{"compound": "ZrWN2", "space_group": "P-6, No. 174", "method": "SevenNet-l3i5 (machine-learned potential)", "G_VRH [GPa]": 44.79, "polycrystalline Young's modulus (Hill) [GPa]": 127.2, "C11 [GPa]": 304.1, "C12 [GPa]": 269.9, "C13 [GPa]": 203.3, "C33 [GPa]": 435.8}
{"compound": "anatase-type ZrO2", "space_group": "I41/amd", "method": "DFT (PBEsol)", "G_VRH [GPa]": 37.59, "polycrystalline Young's modulus (Hill) [GPa]": 105.6, "total energy with respect to the rutile-type structure [meV/atom]": -23.84, "ν_VRH": 0.404, "longitudinal sound velocity vl (polycrystalline) [km/s]": 6.984, "measured": "ZrO2 (monoclinic, P21/c): shear modulus 97 GPa (polycrystal, extrapolated to zero porosity); ZrO2 (phase not stated): Young's modulus 200 GPa (structural ceramic), Poisson's ratio 0.3 (ceramic), longitudinal speed of sound 7020 m/s (ceramic, sample density 5.70 g/cm3)"}
{"compound": "scandium aluminate (ScAlO3)", "space_group": "R32, No. 155", "method": "rigid-ion Morse (force field)", "G_VRH [GPa]": 105.8, "polycrystalline Young's modulus (Hill) [GPa]": 276.4, "C11 [GPa]": 390.0, "C12 [GPa]": 181.2, "C13 [GPa]": 154.9, "C33 [GPa]": 375.3, "measured": "ScAlO3 (perovskite, Pnma): shear modulus 140 GPa (isotropic aggregate value)"}
{"compound": "β-cobalt", "method": "SevenNet-l3i5 (machine-learned potential)", "G_VRH [GPa]": 63.02, "polycrystalline Young's modulus (Hill) [GPa]": 156.1, "C11 [GPa]": 131.9, "C12 [GPa]": 83.31, "C44 [GPa]": 116.8, "ν_VRH": 0.238, "measured": "Young's modulus 199.7 GPa (β (fcc), 298 K), C11 225 GPa (298 K), C12 160 GPa (298 K), C44 92 GPa (298 K), Poisson's ratio 0.337 (β (fcc), 298 K); Co (P63/mmc): shear modulus 76.8 GPa (single crystal, Voigt-Reuss average of measured single-crystal constants)"}
{"compound": "Pt3Au", "space_group": "Pm-3m, No. 221", "system": "in the unit cell of Fe3Au", "method": "EAM (force field)", "G_VRH [GPa]": 78.98, "polycrystalline Young's modulus (Hill) [GPa]": 226.3, "C11 [GPa]": 611.9, "C12 [GPa]": 532.1, "C44 [GPa]": 124.4, "ν_VRH": 0.432}
{"compound": "In6GaAlN8", "space_group": "Pm, No. 6", "method": "GFN1-xTB (tight binding)", "G_VRH [GPa]": 31.12, "polycrystalline Young's modulus (Hill) [GPa]": 82.76}
{"compound": "ordered GeTe0.75Se0.25", "space_group": "R3m, No. 160", "method": "DFT (PBEsol)", "G_VRH [GPa]": 30.50, "polycrystalline Young's modulus (Hill) [GPa]": 73.99, "C11 [GPa]": 98.59, "C12 [GPa]": 20.37, "C13 [GPa]": 28.06, "C33 [GPa]": 51.06}
{"compound": "ScSn3N4", "space_group": "Pm-3m, No. 221", "method": "MACE-MPA-0 (machine-learned potential)", "G_VRH [GPa]": 44.85, "polycrystalline Young's modulus (Hill) [GPa]": 118.7, "C11 [GPa]": 192.1, "C12 [GPa]": 71.84, "C44 [GPa]": 36.81}